Computed values

Task: estimate the LAK on r2SCAN geometries result for an O atom (bonded to 2 In, 1 Ga and 1 Zn at 1.86 to 2.53 Å) in low-density non-crystalline InGaZnO4 (mass density 5.24 g/cm³) (quenched, defect-free, sample ID 3) (remark: such values missed their lab check; a learned potential made the glass).
Answer: C_Q (e²qQ/h) of ¹⁷O -3.43 MHz

Q: What does r2SCAN+rVV10//rev-vdW-DF2 give for CH3N(C)CHCN(C)CH3(a) → CH3N(C)CHC(a) + CH3NC(a) on the cobalt (0001) surface (remark: not checked against measurements)?
A: The reaction energy with each species adsorbed separately is -0.20 eV.

Q: What does PBEsol give for a 4-atom Al cluster on Cu(100) (unreacted with the surface) (remark: the same calculation in r2SCAN+rVV10 missed its lab check; a larger cell may hold a lower, longer shape)?
A: The energy of the heaped or upright form less the flat-lying form is 1.82 eV.

Task: estimate the rev-vdW-DF2 result for trigonal Ti3O in No. 163.
Answer: cell volume per atom 13.4 Å³/atom
In experiments on it, the volume is 13.72 Å³/atom (diffraction).

Q: What does r2SCAN give for an In atom (neighbours O at 2.11, 2.14, 2.15, 2.21 and 2.48 Å; nearest metal Zn at 3.04 Å; 2.09 Å from the defect) at an O vacancy (charge +1; the missing O was bonded to 3 In and 1 Zn; nearest metals Zn at 1.8 Å, In at 2.1 Å, In at 2.2 Å, In at 2.8 Å and Zn at 3.0 Å) in amorphous In-Ga-Zn-O (In:Ga:Zn = 5:1:3) (remark: a learned potential made the glass; it may ionize in a larger cell; this form is never the stable one in HSE06)?
A: The s contribution to the local spin moment in the PAW sphere is 0.049 electrons, the p-projected spin density integrated over the atomic PAW sphere is 0.028 electrons and the n_d↑ − n_d↓ in the atom's PAW sphere is 0.008 electrons.

Task: estimate the ωB97M-V/SMD//B3LYP-D4 result for the intermediate in the aqueous oxidation of the Si-H bond of Si(SiH3)(PH2)(OH)-H (a cluster model of silicon with phosphorus) by H2O2 (3 further explicit waters, etchant at 1 mol/L, multistep oxidation; at this point: adduct).
Answer: Si-H WBO (bond to leaving group) 0.78, central Si atomic charge (IAO) 0.89 e and IAO partial charge of the leaving hydrogen atom -0.27 e

Q: What does HSE06 give for Mg_C in diamond (carbon) (charge +1, spin 3/2, about Td symmetry, nucleus: Mg with 12 C at 1.87 to 2.56 Å, part of the defect, 1.87 Å from the atom with the most spin) (remark: the isotropic part lacks core polarization)?
A: The ²⁵Mg principal hyperfine coupling constant of smallest magnitude is 14.2 MHz, the intermediate-magnitude principal value of the ²⁵Mg hyperfine tensor is 14.2 MHz and the ²⁵Mg HFC principal component A_ii (largest in magnitude) is 14.2 MHz.

Task: estimate the r2SCAN result for an O vacancy holding one H in amorphous In-Ga oxide (In:Ga = 1:5) (charge -1, with H bonded to Ga at 1.54 Å, In at 2.43 Å, and 2.62 Å from the nearest O) (remark: a learned potential made the glass; this method's wavenumbers just missed their lab check).
Answer: highest hydrogen mode frequency, harmonic 2035 cm^-1 and Bader atomic charge of H -0.40 e

Task: estimate the HSE06 band edges on the r2SCAN+rVV10 line-up result for a shorted capacitor of tetragonal (P4mm) KNbO3 (001) between Au(001) electrodes (17 cation planes thick, ending in NbO2, fcc Au strained to fit the film, abrupt single-domain model) (remark: this method missed its lab check; sensitive to the k-mesh; carriers spilled into the film in r2SCAN+rVV10, so barriers and fields reflect a pinned band edge, not the interface).
Answer: conduction-band offset from the electrode Fermi level (P away from the interface) -0.07 eV, Schottky barrier for electrons Φ_Bn (P toward the contact) -0.11 eV, φ_Bp at the interface where P points from the electrode into the film 2.97 eV and depth of the valence-band maximum below the electrode Fermi level (P toward the interface) 3.01 eV

Q: What does scalar-relativistic ωB97M-V give for a neutral Ga atom interacting with a neutral Se atom in vacuum (lowest electronic state found, head-on collision, vs. center-of-mass energy) (remark: not checked against measurements)?
A: The turning-point distance for a collision energy of 1000 eV is 0.588 Å and the turning-point distance for a collision energy of 3000 eV is 0.4094 Å.

Task: estimate the rev-vdW-DF2 result for SiF2I2* → SiF2I* + I* on the Si-terminated Mo3Si(110) surface (remark: this method missed its lab check; the barrier may be too low, as DFT didn't follow the whole path).
Answer: activation energy (E_a) relative to the adsorbed reactant state 0.02 eV and transition-state energy referenced to the vapour-phase reactant -1.68 eV

Q: What does PBE0-D3(BJ)//ωB97X-D3(BJ) give for the gas-phase dissociative ionization e⁻ + GeMe3Et → GeMe3 + C2H5⁺ + 2 e⁻ (remark: not checked against measurements)?
A: The thermochemical threshold E_th(0 K) is 11.31 eV.

Task: estimate the PBE0-D3(BJ)/SMD//B3LYP-D4 result for the aqueous cleavage of the Si-Si bond of SiH2(SiH3)-SiH3 (a cluster model of silicon) by water (helped by H3PO4) (3 further explicit waters, etchant at 1 mol/L, direct path with no adduct) (remark: this method missed its lab check; the change with temperature is unreliable).
Answer: common logarithm of the transition-state theory (TST) rate per bond per second in 1 molar etchant at 80 °C -9.4 and common logarithm of the transition-state theory (TST) rate per bond per second in 1 molar etchant at 160 °C -6.9

Task: estimate the B3LYP-D4/C-PCM result for the aqueous cleavage of the Ge-H bond of Ge(GeH3)(OH)2-H (a cluster model of germanium) by OH⁻ (3 further explicit waters, etchant at 1 mol/L, associative path) (remark: this method missed its lab check; ωB97M-V's barriers for Ge and SiGe are far above those from measured etch rates).
Answer: G(top) − G(bottom) at 25 °C for the two points that set the ωB97M-V barrier 111.9 kJ/mol

Q: What does r2SCAN+rVV10 on rescaled r2SCAN geometries give for neutral Va_Si in hexagonal VSi2 (vanadium disilicide) in No. 180 (Si chemical potential set to that of the pure element) (remark: not checked against measurements)?
A: The ΔE_f is 2.34 eV.

Task: estimate the r2SCAN-D4//ωB97X-D3(BJ) result for the gas-phase dipolar dissociation e⁻ + AgS → Ag⁺ + S⁻ + e⁻ (remark: not checked against measurements).
Answer: thermochemical threshold E_th(0 K) 8.10 eV

Q: What does rev-vdW-DF2 give for decomposition of adsorbed CH2CCCHCHCHCC to adsorbed CH2CCCHCHCH and adsorbed C2 on Al/Ir-terminated IrAl(110) (remark: not checked against measurements)?
A: The reaction energy with each species adsorbed separately is 0.19 eV.

Q: What does harmonic transition-state theory on RPBE//rev-vdW-DF2 give for the dissociation of adsorbed HCl into adsorbed Cl and H on the Si-terminated (112) surface of tetragonal MoSi2 at an initial fluorine coverage of 9.7 atoms/nm² (slab cell with a surface area of 1.24 nm²) (remark: the surface itself rearranges; may include a further rebuilding of the surface)?
A: The log10 of the forward rate constant in s⁻¹ at 200 °C is 4.4, the log10 of the forward rate constant in s⁻¹ at 300 °C is 5.7 and the log10 of the forward rate constant in s⁻¹ at 400 °C is 6.6.

Q: What does binary-encounter-Bethe (BEB) theory on Hartree-Fock orbitals with an ωB97M-V threshold give for gaseous RuBr(CO)3 (name: bromotricarbonylruthenium) (remark: not checked against measurements; Hartree-Fock's electronic state may differ from DFT's)?
A: The Maxwell-averaged electron ionisation rate coefficient ⟨σv⟩ at T_e = 2 eV is 5.8e-16 m³/s, the Maxwell-averaged electron ionisation rate coefficient ⟨σv⟩ at T_e = 3 eV is 4e-15 m³/s, the Maxwell-averaged electron ionisation rate coefficient ⟨σv⟩ at T_e = 5 eV is 2.3e-14 m³/s and the Maxwell-averaged electron ionisation rate coefficient ⟨σv⟩ at T_e = 10 eV is 1.1e-13 m³/s.

Task: estimate the r2SCAN + T-matrix and Boltzmann transport result for Mn_In in ZB indium phosphide (charge state -1, 5 unpaired electrons, free-carrier scattering neglected, defect concentration 1 × 10²⁰ cm⁻³) (remark: this method missed its lab check on dopants that give free carriers; the defect's scattering is probably a little low; leaves out scattering by the defect's spin or reorientation; the change in the bonds probably reaches beyond the atoms calculated).
Answer: lattice thermal conductivity at 300 K with a boundary scattering length of 20 nm 4.11 W/(m·K), lattice thermal conductivity at 300 K with a boundary scattering length of 100 nm 9.83 W/(m·K) and lattice thermal conductivity at 300 K with a boundary scattering length of 1000 nm 21.9 W/(m·K)

Q: What does DD-r2SCAN + one-dimensional multiphonon theory with HSE06 coupling give for Hf_i in baddeleyite-type hafnium oxide (total magnetization (μB): 1 for q = +1, 0 for q = 0, metastable minimum for q = +1) (remark: near or past the s-wave limit, so it only shows fast capture; depends on where the coupling is taken; such values missed their lab check badly, and real capture can be far faster)?
A: The direct multiphonon electron capture cross-section at 300 K, charge state +1 is 5.9e-15 cm².

Q: What does r2SCAN give for an O atom (bonded to 2 In and 2 Ga; to 2 In and 1 Ga without the defect; 2.78 Å from the defect) at an O vacancy holding one H (charge -1; as H on metal; the missing O was bonded to 2 In and 2 Zn; nearest metals Zn at 1.5 Å, Zn at 2.1 Å, In at 2.5 Å, In at 2.5 Å and In at 2.9 Å) in amorphous In-Ga-Zn-O (In:Ga:Zn = 2:1:1) (remark: such values missed their lab check; a learned potential made the glass; it may ionize in a larger cell; metals trap two of the electrons, and in HSE06 such forms are almost never as stable as charge +1; includes a lasting rearrangement of the glass)?
A: The C_Q (e²qQ/h) of ¹⁷O is -2.87 MHz and the asymmetry parameter of the nuclear quadrupole interaction is 0.40.

Task: estimate the optB88-vdW//rev-vdW-DF2 result for the reaction Ta(Cp)* → Ta* + (Cp)* on Al-terminated Al3Ta(110) (remark: this method puts whole depositions too far uphill).
Answer: reaction energy with each species adsorbed separately 2.02 eV

Q: What does r2SCAN+rVV10 give for Zr(NEtMe)4 adsorbed on bare MgO(100) (coverage 0.71 per nm², intact)?
A: The shortest adsorbate–surface N–Mg distance is 2.39 Å, the shortest adsorbate–surface Zr–O distance is 2.28 Å, the largest Zr-N bond length change, adsorbed minus free molecule is 0.114 Å, the largest C-N bond length change, adsorbed minus free molecule is 0.019 Å and the largest C-H bond length change, adsorbed minus free molecule is 0.013 Å.